Computed values

trigonal Mo2Ru2CAs3 (P3m1) / PET-MAD-S 1.6 (machine-learned potential) / formation enthalpy 0.11 eV atom⁻¹
tetragonal Sr2NbTiO6 (I4/m) / PBEsol (remark: without LO-TO splitting) / maximum zone-center phonon frequency (no LO-TO splitting) 782 cm^-1
tetragonal Ba2ZrSnO6 (P4/mmm) / r2SCAN / CBM effective mass 0.40 mₑ
orthorhombic SnGeSc2Sb2S8 (C222), +4.5% biaxial strain in the (001) plane / PBEsol / elastic strain energy 24.95 meV per atom / average in-plane stress (σxx + σyy)/2 (tensile > 0) 3.832 GPa
trigonal Cd2HgF6 (P-3m1), -1.5% biaxial strain in the (0001) plane / PBEsol / orientationally averaged effective hole mass (harmonic average) 2.686 mₑ / elastic strain energy 2.182 meV per atom / average in-plane stress (σxx + σyy)/2 (tensile > 0) -1.323 GPa
monoclinic Zn2Cd2SeTe3 (C2) / HSE06 / theoretical bandgap energy 1.76 eV
cubic TiNiSi (F-43m), +1.6% uniaxial strain along [111], other dimensions held / PBEsol / elastic strain energy 2.884 meV per atom / uniaxial stress (tension positive) 4.867 GPa
tetragonal Ba2NbPbO6 (P4/mmm) / PBE / crystal density 6.971 g/cc / average nearest-neighbor distance 2.255 Å / lattice parameter along the a axis 4.278 Å / lattice constant c 8.731 Å / mean distance between the niobium site and the 6 closest atoms 2.069 Å
tetragonal GaAlP2 (P-4m2), -0.8% uniaxial strain along [100] / SevenNet-0 (machine-learned potential) / elastic strain energy 0.336 meV per atom / uniaxial stress (tension positive) -0.648 GPa
hexagonal W3MoS8 (P-6m2) / PET-MAD-S 1.6+D3(BJ) (machine-learned potential) / volume 17.9 Å3/atom
tetragonal lead(II) titanate, -1.2% biaxial strain in the (001) plane / HSE06 / theoretical direct gap Eg,dir 3.945 eV
tetragonal yttrium oxytelluride (Y2O2Te) (I4/mmm) / PBE / frequency of the lowest Γ-point optical mode (negative values denote imaginary frequencies) 61.98 cm^-1 / average electronic part of the relative permittivity 7.208 / zero-frequency electronic refractive index (directional average) 2.685 / ne − no -0.402
monoclinic Zr3S2Se4 (C2/m) / r2SCAN+D3(BJ)-ATM / orientationally averaged effective hole mass (harmonic average) 0.614 mₑ
orthorhombic Sr4Ni6MoO16 (Fmm2) / PBE+U / magnetic moment per atom 0.00 μB/atom
orthorhombic AlB3N3Sb (Pmm2) / PBE+D3(BJ) / lattice parameter along the a axis 2.627 Å / b 6.698 Å / lattice constant c 8.240 Å / crystal density 2.556 g/cc / average nearest-neighbor distance 1.553 Å
tetragonal CoRu (P4/mmm) / r2SCAN (remark: doubtful) / formation enthalpy 0.25 eV atom⁻¹
orthorhombic Ag3Sn, +0.8% uniaxial strain along [001] / PBE / lattice parameter along the a axis 4.883 Å / b 6.058 Å / lattice constant c 5.261 Å / crystal density 9.440 g/cc / average nearest-neighbor distance 2.986 Å / d_min(Sn–first shell) 3.006 Å; vs expt.: Ag3Sn (Pmmn): a = 4.78, b = 5.968, c = 5.184 Å (diffraction, on the paper's own axes); unstrained Ag3Sn (Cu3Ti type (oP8), Pmmn): density 9.93 g/cm³
hexagonal CsMgCl3 (P63/mmc), -0.5% biaxial strain in the (0001) plane / r2SCAN / orientationally averaged effective hole mass (harmonic average) 2.271 mₑ
trigonal TiMoS2Se2 (P3m1), -1.5% uniaxial strain along [1-100] / PBE+D3(BJ) / volume 18.8 Å3/atom
trigonal lanthanum scandium oxide (LaScO3) (P3m1) / PBEsol / crystal density 5.681 g/cc / lattice parameter along the a axis 3.679 Å / lattice constant c 5.780 Å; vs expt.: LaScO3 (perovskite, Pnma): density 5.786 g/cm³ (from unit-cell volume)
NaLiTa2O6 (R3) / PBEsol (remark: doubtful) / orientationally averaged effective hole mass (harmonic average) 2.633 mₑ
tetragonal CdZnS2 (P-4m2) / BLYP / formation enthalpy -0.77 eV atom⁻¹
orthorhombic Mn5FeSn2 (Amm2), +2.4% biaxial strain in the (010) plane / PET-OMat-S (machine-learned potential) / volume 14.4 Å3/atom
monoclinic NaLi2Sc3N3Cl3 (Cm), +1.2% biaxial strain in the (010) plane / r2SCAN+rVV10 / theoretical bandgap energy 3.86 eV
α-hafnium metal / PBEsol (remark: without LO-TO splitting) / maximum zone-center phonon frequency (no LO-TO splitting) 102 cm^-1
trigonal La5YO9 (P3m1), +2.4% biaxial strain in the (0001) plane, other dimensions held / PBE / theoretical direct gap Eg,dir 3.794 eV
K2SnGeCl6 (P4/mmm) / PET-MAD-S 1.6 (machine-learned potential) / volume 31.0 Å3/atom
monoclinic Pb4SnTe5 (C2/m), +1% biaxial strain in the (100) plane / MACE-MPA-0 (machine-learned potential) / volume 35.2 Å3/atom
trigonal Cd3Zn3S5Se (P3m1), +1% uniaxial strain along [11-20] / PET-OMat-S (machine-learned potential) / volume 23.8 Å3/atom
rhombohedral LuAgNF (R3m) / PBE+D3(BJ) (remark: doubtful) / orientationally averaged effective hole mass (harmonic average) 3.382 mₑ
gamma-TiCu (P4/nmm), at 20 GPa / PW91 / average DOS within approximately ±0.2 eV of the Fermi level 0.537 states/eV per atom / average band velocity magnitude at EF 4.250 10⁵ m/s
tetragonal Pb2TiNbO6 (P4/mmm) / PBE / average DOS within approximately ±0.2 eV of the Fermi level 0.243 states/eV per atom / largest local spin magnetic moment μ_spin 0.001 μB / spin polarization P close to the Fermi level 2.62 %